Computed values

With GGA-PBE, we obtain for WTiSe2Te2 in P-6m2, #187 (remark: doubtful: it includes the strain energy of another functional's geometry) a ΔHf of -0.50 eV/atom.
With GGA-PBEsol, we obtain for Pd3Zn3SnGe in Pm, #6 (+2.4% (001) biaxial strain) an average volume per atom of 15.5 Å3/atom.
Calculations on LaHfNO2 in Imma, #74 with SevenNet-l3i5 (machine-learned potential) yield a ΔHf of -2.83 eV/atom.
Calculations on HfZr3O8 in I4/mmm, #139 with GGA-PBEsol yield a calculated direct gap Eg,dir of 3.341 eV.
With GGA-PBEsol, we obtain for Pd2Ni6GeSi7 in Pm, #6 (under uniaxial strain of -0.75% in the [010] direction) a DOS within ~0.4 eV of EF of 0.290 states/eV per atom and a uniaxial stress (tension positive) of -0.934 GPa.
Calculations on SnGe in P63mc (-1.2% uniaxial strain along [0001]) with GGA-PBEsol (remark: without LO-TO splitting) yield a top zone-centre optical mode of 234 cm⁻¹.
With GGA-PBE, we obtain for TiZr3O8 in P-4m2 a calculated direct gap Eg,dir of 2.318 eV.
With LDA, we obtain for CaAl2HfO6 in Imm2, #44 a ΔHf of -3.72 eV/atom.
Calculations on GeGa4Te7 in P-3m1, #164 with SCAN yield a DOS within ~0.4 eV of EF of 0.410 states/eV per atom.
In experiments on unstrained Ga2O3 (monoclinic, C2/m), the band gap is 4.9 eV. With GGA-PBEsol, we obtain for Ga2O3 in C2/c, #15 (fixed Al2O3 cell) a calculated VBM–CBM gap of 2.76 eV.
Calculations on MgPbO2 in Amm2, #38 with PBE+D3(BJ) yield an average volume per atom of 14.2 Å3/atom.
Calculations on BaMgS2 in R-3m, #166 with PW91 (remark: without LO-TO splitting) yield a top zone-centre optical mode of 257 cm⁻¹.
Calculations on Hf2ZrGe2O10 in R3m, #160 with PET-OMat-S (machine-learned potential) yield a GH of 70.06 GPa, an E_Hill of 190.5 GPa, a second-order elastic constant C11 of 322.8 GPa, a second-order elastic constant C12 of 167.6 GPa, a second-order elastic constant C13 of 201.5 GPa and a second-order elastic constant C33 of 257.6 GPa.
Calculations on CuIn2 in I4/mmm with GGA-PBE yield an average volume per atom of 21.1 Å3/atom.
Calculations on TaNb3S8 in P2/m (+1.5% biaxial strain in the (001) plane) with GGA-PBEsol yield a lattice parameter along the a axis of 6.305 Å, a cell parameter along the b axis of 3.343 Å, a cell parameter along the c axis of 10.93 Å, a density of 5.165 g/cm³, a mean nearest-neighbour distance of 2.427 Å and a minimum first-shell coordination distance d_min of Nb of 2.427 Å.
With GGA-PBE, we obtain for Ag2InSn in Cmmm, #65 (-1% (010) biaxial strain) (remark: doubtful) a DOS within ~0.2 eV of EF of 0.305 states/eV per atom.
Calculations on TaNb3N4 in Pmm2, #25 with GGA-PBEsol yield a ΔHf of -1.55 eV/atom.
Calculations on Ba2SrTi3O9 in Pm, #6 with rigid-ion Morse (force field) (remark: doubtful) yield an average volume per atom of 12.6 Å3/atom.
With PBE0@PBE, we obtain for RbAuSe in Cmcm, #63 (+4.5% shear, axes [001] and [010]) a calculated direct gap Eg,dir of 3.519 eV.
Experiment gives unstrained CuNbO3 (C2/m) a smallest direct gap of 2.09 eV (powder, diffuse reflectance). With HSE06, we obtain for CuNbO3 in R-3c (-2% biaxial strain in the (0001) plane) a calculated direct gap Eg,dir of 1.370 eV.
With PBE0@PBE, we obtain for a two-dimensional crystal of CdBrI (both in-plane lattice constants changed by +1.6%) a calculated direct gap Eg,dir of 4.340 eV.
With LDA, we obtain for Mo4IrPt3 in Pmm2, #25 (-1.5% (001) biaxial strain) a DOS within ~0.2 eV of EF of 0.563 states/eV per atom and an average in-plane normal stress (+ tensile, − compressive) of -10.76 GPa.
With PBE+D3(BJ), we obtain for MoSeTe in P-3m1 (+2% biaxial strain in the (0001) plane) an average volume per atom of 22.6 Å3/atom.
With GGA-PBEsol, we obtain for CaPb2Sb2 in P-3m1, #164 a lowest zone-center optical phonon frequency (negative if imaginary) of 36.67 cm⁻¹.
Calculations on GeSiO4 in Cc (+2% biaxial strain in the (100) plane, other dimensions held) with GGA-PBEsol yield a calculated VBM–CBM gap of 4.30 eV.
Calculations on HfMoSi in Pnma, #62 with GGA-PBEsol yield a DOS within ~0.4 eV of EF of 0.444 states/eV per atom.
With PET-MAD-S 1.6 (machine-learned potential), we obtain for K6NI3 in Fm-3m, #225 a ΔHf of -0.93 eV/atom.
With GGA-PBE, we obtain for WMoCSi in P3m1, #156 (-1% (0001) biaxial strain) a calculated VBM–CBM gap of 0.00 eV.
With GGA-PBEsol, we obtain for AlBAs2 in P-4m2, #115 (remark: doubtful) a total (electronic + ionic) dielectric constant of 12.8.
With HSE06, we obtain for YScAlN3 in C2/m a calculated direct gap Eg,dir of 1.533 eV.
Calculations on AlIn2Ga3As6 in Cm, #8 with GGA-PBE yield an average volume per atom of 25.9 Å3/atom.
With PET-OMat-S (machine-learned potential), we obtain for NaBaCeAsO6 in F-43m, #216 (-3% (001) biaxial strain) an energy difference ΔE with respect to the unstrained lattice of 24.42 meV per atom and an average in-plane normal stress (+ tensile, − compressive) of -9.955 GPa.